Simulation summary

formula; space group; case; functional; remark; surface energy [J/m^2]; observed
Ti-Au-Cu compound TiAu2Cu; No. 123; (110) face, 6.3 Å thick layer; r²SCAN; -; 1.38; -
Ti2IrRh; Cmcm; (001) surface, 4.3 Å film; GGA-PBEsol; -; 2.23; -
Pt; I4/mmm; (110) surface, 11.9 Å film; WC; doubtful: it includes the strain energy of another functional's geometry; 1.68; Pt (Fm-3m): mean surface energy = 2.49 J/m² (by extrapolating the liquid's surface tension to 0 K)
CsPSSe2; No. 71; (110) face, 17.0 Å thick layer; HSE; -; 0.06; -
Au-Cu-Sn compound Au4Cu4Sn; No. 87; (001) face, 6.5 Å thick layer; GGA-PBEsol; -; 1.08; -
palladium nickel fluoride (Pd2NiF8); No. 12; (100) face, 8.9 Å thick layer; WC; "not the ground state; doubtful: it includes the strain energy of another functional's geometry"; 0.84; -
magnesium cadmium tin selenide (MgCd2Sn2Se5); No. 160; (11-20) face, 8.1 Å thick layer; HSE; doubtful: it includes the strain energy of another functional's geometry; 0.23; -
lithium lanthanum silver phosphide (LiLaAg2P2); No. 164; (10-10) face, 14.8 Å thick layer; HSE; doubtful: it includes the strain energy of another functional's geometry; 1.17; -